Calculated properties

| Crystal | Space group | System | Theory | Remark | Result | measured |
|---|---|---|---|---|---|---|
| orthorhombic Sn2ScTaO6 | Amm2 | - | MACE-MPA-0 (machine-learned potential) | - | bulk modulus 91 GPa | - |
| monoclinic IrPd2Au3 | C2/m | biaxially strained by -1.6% in the (100) plane | PET-OMAD-S (machine-learned potential) | - | volume 15.4 Å³/atom | - |
| triclinic CaFe2As2O8 | P1 | - | PBE+U | - | formation energy -2.03 eV/atom | - |
| tetragonal C3Si | P-4m2 | - | DFT-PBEsol | - | shear modulus (Hill average) 263.9 GPa; Young's modulus (Hill average) 607.1 GPa; elastic constant C11 655.5 GPa; elastic constant C12 25.30 GPa; elastic constant C13 143.5 GPa | - |
| tetragonal W3MoO12 | P4/mmm | biaxially strained by -0.5% in the (001) plane | SevenNet-0 (machine-learned potential) | - | volume 14.2 Å³/atom | - |
| Ge2CO2 | - | two-dimensional (2D) nanosheet, +1.5% equibiaxial in-plane strain | DFT-PBEsol | - | electron affinity 5.88 eV | - |
| rhombohedral MgCdO2 | R-3m | fixed MgZnO2 cell | DFT-r2SCAN | - | calculated smallest direct gap 3.541 eV | - |
| B2 RuAl | Pm-3m | fixed RuSi cell | DFT-PBE | - | mean distance to the nearest neighbour 2.543 Å; mean distance from the Al site to its 8 nearest neighbours 2.543 Å | - |
| V8CN | P4/mmm | - | DFT (LDA) | - | density of states within about 0.2 eV of the Fermi level 1.297 states/eV per atom | - |
| ScTaO4 | P-4m2 | - | rSCAN | - | calculated smallest direct gap 3.487 eV | - |
| PbBr2 | - | two-dimensional (2D) nanosheet | DFT-r2SCAN | - | ionization energy 7.29 eV | - |
| trigonal Ga2AlBAs4 | P3m1 | -3% [1-100] uniaxial strain | DFT-PBEsol | - | energy relative to the unstrained cell 6.843 meV/atom; uniaxial stress, positive in tension -3.663 GPa | - |
| tetragonal Hf3ZrO8 | P4/mmm | - | DFT-PBEsol | - | volume 10.6 Å³/atom | - |
| orthorhombic GeSi3 | Pmn2_1 | biaxially strained by -0.75% in the (001) plane | MACE-MPA-0 (machine-learned potential) | - | energy relative to the unstrained cell 0.912 meV/atom; mean in-plane stress, positive in tension -0.926 GPa | - |
| trigonal Ba2OTe | P3m1 | under an applied pressure of 3 GPa | HSE06@PBE | - | calculated smallest direct gap 1.693 eV | Ba2OTe (P4/nmm): optical gap = 2.93 eV (for light polarised perpendicular to c, at an unstated temperature, by optical absorption, on a thin flake of a single crystal) |
| Ge3Si3N8 | P-6 | - | DFT-PBEsol | - | volume 11.4 Å³/atom | - |
| trigonal CdHgZn2S4 | P3m1 | biaxially strained by +1% in the (10-10) plane | SevenNet-l3i5+D3(BJ) (machine-learned potential) | without LO-TO splitting | highest zone-center phonon frequency 323 cm-1 | - |
| rhombohedral AgInAsCl | R3m | - | DFT-PBEsol | - | calculated band gap 0.17 eV | - |
| forsterite (Mg2SiO4) | - | -1.5% [100] uniaxial strain | DFT-PBEsol | - | longest distance from Mg to its first shell of neighbours 2.204 Å; mean transverse strain 0.327 % | - |
| monoclinic Ge5SiN8 | Pm | - | DFT-PBE | - | volume 12.6 Å³/atom | - |
| Ti4Ta2CN | P-3m1 | - | PET-OMat-S (machine-learned potential) | - | formation energy -0.68 eV/atom | - |
| 3C-SiC | - | biaxially strained by -2% in the (001) plane | GW (G0W0 from PBE) | - | calculated band gap 2.04 eV | unstrained SiC (3C, F-43m): band gap = 2.23 eV (298 K, indirect) |
| trigonal MgCdZn2S4 | P3m1 | (0001) biaxial strain, ε∥ = +1.5%, ε⊥ = 0 | DFT-PBEsol | - | hole mass (harmonic mean over directions) 0.498 m_e; energy relative to the unstrained cell 4.317 meV/atom; mean in-plane stress, positive in tension 2.105 GPa | - |
| B2 LuAu | - | - | DFT-PBE | - | density of states within about 0.2 eV of the Fermi level 0.492 states/eV per atom; mean Fermi velocity 7.160 10⁵ m/s | - |
| CdI2-type FeBr2 | - | +2% [11-20] uniaxial strain | rev-vdW-DF2 | - | density of states within about 0.2 eV of the Fermi level 0.978 states/eV per atom; mean Fermi velocity 1.182 10⁵ m/s; spin polarisation near the Fermi level -100 %; largest spin moment on one atom 3.455 μB; energy relative to the unstrained cell 1.696 meV/atom; uniaxial stress, positive in tension 1.082 GPa | unstrained FeBr2 (CdI2-type, P-3m1): ordered moment = 4.4 μB (for Fe) |
| α-Ga | - | -2.4% [010] uniaxial strain | MACE-MPA-0 (machine-learned potential) | - | energy relative to the unstrained cell 1.642 meV/atom; uniaxial stress, positive in tension -1.058 GPa | - |
| CdGaGeH | P3m1 | - | DFT-PBE | - | volume 18.7 Å³/atom | - |
| tetragonal CdSc2O4 | I-4 | under an applied pressure of 4 GPa | DFT-r2SCAN | doubtful | hole mass (harmonic mean over directions) 3.148 m_e | - |
| AgTlV2O6 | C2/c | - | PBE+U | - | largest spin moment on one atom 0.000 μB | - |
| trigonal MgAl2SiO6 | P-3m1 | (0001) biaxial strain, ε∥ = +3%, ε⊥ = 0 | PBE+D3(BJ) | - | mean electron effective mass 0.44 m_e | - |
| monoclinic Ta2NbCN2 | Pm | biaxially strained by -1.5% in the (100) plane | DFT-PBE | - | lattice constant a 5.248 Å; lattice constant b 2.891 Å; lattice constant c 5.220 Å; density 11.84 g/cm³; mean distance to the nearest neighbour 2.086 Å; shortest distance from N to its first shell of neighbours 2.029 Å | - |
| NbCo6Ge4Si2 | P-6m2 | - | LDA (VWN) | - | density of states within about 0.4 eV of the Fermi level 0.737 states/eV per atom | - |